Simulation summary

Ba3SrNb2O9 (P63/mmc) by r²SCAN -> volume 16.6 Å³/atom [measured: volume = 16.33 Å³/atom (diffraction)]
Gd2HfS5 (Pnma) by r²SCAN -> energy above hull 0.0 meV/atom, cohesive energy 5.81 eV/atom, density 6.59 g/cm³, formation energy with spin-orbit coupling -2.158 eV/atom
Sc2TiIr3 (Cmmm) by r²SCAN -> volume 16.1 Å³/atom
ordered Mg0.75Cd0.25Cl2 (R-3m) by r2SCAN+rVV10 -> volume 22.9 Å³/atom